When the (010) surface of Sb2Te3 (Immm) (6.2 Å film) is calculated with DFT (LDA) (remark: doubtful), the work function φ is 4.19 eV. Experiment gives Sb2Te3 (R-3m) a work function of 4.45 eV.
When the (001) surface of GeSb (Fm-3m) (11.4 Å film) is calculated with DFT-PBEsol, the work function φ is 4.63 eV.
When a (001) slab of iron trigallide (FeGa3) (P42/mnm, No. 136) (6.5 Å thick film) is calculated with DFT-PBEsol, the work function φ is 4.41 eV.
When the rock-salt titanium(III) nitride(001) surface (10.5 Å thick film) is calculated with DFT-PBEsol, the work function φ is 2.91 eV. Experimentally, TiN (Fm-3m) has a work function of 4.7 eV.
When Si substituting for Bi (4-fold site) in a sheet of Bi2OS2 (1 in 8) is calculated with DFT-PBEsol (remark: doubtful), the work function φ is 3.49 eV.
When the CIn2O(11-20) surface (P3m1, No. 156) (5.6 Å thick film) is calculated with DFT-PBE (remark: doubtful), the work function φ is 4.71 eV.
We ran DFT (r2SCAN) on the (001) surface of Zr2Ag (I4/mmm) (17.9 Å film) and found that its work function φ is 3.73 eV.
When the ordered Sc0.8Al0.2N(100) surface (C2/m, No. 12) (4.5 Å thick film) is calculated with DFT-PBE, the work function φ is 3.50 eV.
When the Cu3Au-type Cu3Pd(111) surface (8.6 Å thick film) is calculated with WC, the work function φ is 4.91 eV.
We ran DFT (r2SCAN) on the (100) surface of Ag2NiSn (P4/nmm) (4.2 Å film) and found that its work function φ is 4.21 eV.
We ran DFT (LDA) on a slab model of the (110) surface of hafnium(IV) carbide (HfC) (~14 Å thick, outermost Hf replaced by Ta) and found that its work function φ is 4.73 eV.
We ran WC on the AgTi(110) surface (P4/nmm, No. 129) (6.0 Å thick film) and found that its work function φ is 3.75 eV.
When a (001) slab of cobalt metal (Co) (Fm-3m, No. 225) (15.6 Å thick film) is calculated with rev-vdW-DF2, the work function φ is 4.95 eV. Measurements on Co (fcc, Fm-3m) find a work function of 5 eV.
We ran DFT-PBE on the AlAsTi2(100) surface (Imm2, No. 44) (6.9 Å thick film) and found that its work function φ is 3.37 eV.
When the (0001) surface of Te (P3121) (10.0 Å film) is calculated with DFT-PBEsol, the work function φ is 4.40 eV. In experiments on Te (P3121), the work function is 4.95 eV.
When the (001) surface of PtPdTe4 (P21/c) (9.8 Å film) is calculated with LAK, the work function φ is 4.46 eV.
When the (110) surface of Fe2PtNi (Pmmm) (4.2 Å film) is calculated with DFT (LDA), the work function φ is 5.03 eV.
We ran PW91 on the WC-type niobium(III) nitride(11-20) surface (5.9 Å thick film) and found that its work function φ is 4.05 eV. Experiment gives NbN (phase not stated) a work function of 3.92 eV.
When a slab model of the (001) surface of iron monoboride (FeB) (around 7 Å in thickness) is calculated with PW91, the work function φ is 4.99 eV.
When a freestanding sheet of HfSeTe (P2/m, No. 10) (number of layers: 2) is calculated with HSEsol, the work function φ is 4.96 eV.
We ran DFT-PBEsol on the (001) surface of TiMo2Si6 (C222) (19.4 Å film) and found that its work function φ is 4.40 eV.
We ran DFT-PBEsol on the (100) surface of CuAl6 (C2/m) (5.6 Å film) and found that its work function φ is 4.31 eV.
When the ordered W0.5Mo0.5N(11-20) surface (P3m1, No. 156) (7.3 Å thick film) is calculated with r2SCAN+rVV10, the work function φ is 4.20 eV.
We ran DFT (LDA) on the FeB-type titanium monosilicide(100) surface (Pnma, No. 62) (12.9 Å thick film) and found that its work function φ is 2.87 eV.